First-principles data

- delafossite AgCrO2 [R-3m]: rSCAN net spin moment 0.75 μB per atom
- WMo2VSe8 [P-6m2], +0.5% (0001) biaxial strain: DFT (PBE) net spin moment 0.07 μB per atom
- CuCrO2 delafossite, in the unit cell of PdCrO2: DFT-LDA net spin moment 0.75 μB per atom
- B20 MnSi: WC net spin moment 0.42 μB per atom; vs experimental value: saturation moment per atom = 0.2 μB (B20, spontaneous moment per Mn; helimagnetic in zero field)
- RuNiAg [Fmm2]: DFT (PBEsol) net spin moment 0.37 μB per atom
- ScMn6Sn6 [P6/mmm]: DFT-LDA net spin moment 0.96 μB per atom
- fcc Co, +2.4% (001) biaxial strain, out-of-plane dimension fixed: DFT (PBE) net spin moment 1.69 μB per atom; vs experimental value: unstrained Co (fcc, Fm-3m): saturation moment per atom = 1.75 μB
- Fe3NiO4 [Pmmm]: DFT (PBEsol) net spin moment 1.75 μB per atom
- Cu3Fe3SSe5 [P3m1], +3% (0001) biaxial strain: DFT-LDA net spin moment 0.63 μB per atom
- EuTe [Fm-3m]: revPBE+U net spin moment 3.50 μB per atom
- HfNb2TiO8 [Cmm2]: DFT-LDA net spin moment 0.00 μB per atom
- MnCoPd3Pt3 [P-4m2]: DFT-LDA net spin moment 0.89 μB per atom
- CrHf4NbN6 [P-3m1]: HSEsol net spin moment 0.19 μB per atom
- LiV2O5 [Pmmn]: HSE06 hybrid DFT net spin moment 0.12 μB per atom
- Fe3Co2Mn [P4/mmm], in the unit cell of Fe3Co2Pt: RPBE net spin moment 2.45 μB per atom
- SbVTe4 [P-6m2]: DFT-LDA net spin moment 0.11 μB per atom
- PtVSi [F-43m]: DFT (PBE) net spin moment 0.56 μB per atom
- Cr6BPb5C [Amm2]: DFT (PBE) net spin moment 0.00 μB per atom
- Co2Ni [P-3m1]: DFT-LDA net spin moment 1.24 μB per atom
- MnS2 [Fd-3m], uniaxial strain ε = +0.75% along [111]: DFT (PBEsol) net spin moment 0.94 μB per atom
- AgCo [R-3m]: DFT (PBE) net spin moment 0.85 μB per atom
- Mn5Se8 [C2/m]: RPBE net spin moment 0.19 μB per atom
- L12 Ni3Pd [Pm-3m]: DFT (PBEsol) net spin moment 0.61 μB per atom; vs experimental value: Ni0.75Pd0.25 (alloy, Fm-3m): saturation moment per atom = 0.59 μB
- WFePtNi [P4mm]: WC net spin moment 0.82 μB per atom
- CrFePtPd [Pmm2], on the lattice of CrFePtNi: DFT-LDA net spin moment 0.00 μB per atom
- Li3FeCo2O6 [C2/m]: PBE+U net spin moment 0.42 μB per atom
- FeSe [Fm-3m]: HSE06 hybrid DFT (remark: not the ground state) net spin moment 2.00 μB per atom
- CuNiS2 [P-6m2]: DFT (PBE) net spin moment 0.02 μB per atom
- YCoAgB2 [I-4m2]: DFT (PBEsol) net spin moment 0.10 μB per atom
- Co3Ni3Sb2 [P4mm], -0.5% uniaxial strain along [100]: DFT (PBEsol) net spin moment 0.15 μB per atom
- NiCl2 [P42nm]: revTPSS net spin moment 0.00 μB per atom
- Co5Ge2Si3 [C2/m]: WC net spin moment 0.18 μB per atom